First-principles data

DFT-PBEsol run on GeO16Si6Sn (C2), (010) biaxial strain, ε = -1% finished: volume per atom = 14.8 A^3/atom
EAM (force field) run on CuNi (I4_1/amd) finished: volume per atom = 11.3 A^3/atom
DFT-PBEsol run on CoFeMnNi5 (Pmm2), (001) biaxial strain, ε = +1.2% finished: volume per atom = 10.8 A^3/atom
DFT-PBEsol run on MgO2Zn (P4/mmm), (001) biaxial strain, ε = +0.75% finished: volume per atom = 9.6 A^3/atom
DFT (LDA) run on Cu6Sn5 (C2/c), (001) biaxial strain, ε = -3% finished: volume per atom = 16.3 A^3/atom [observed: unstrained Cu6Sn5 (C2/c): volume = 17.78 Å³/atom (diffraction)]
DFT-PBEsol run on CaNbO6Ta (F-43m) finished: volume per atom = 13.4 A^3/atom
PET-OMAD-S (machine-learned potential) run on CaF4Sr (R-3m), (0001) biaxial strain, ε = +1.5% finished: volume per atom = 14.8 A^3/atom
optB86b-vdW run on Ti3Hf2C2N3 (I4/mmm) finished: volume per atom = 10.7 A^3/atom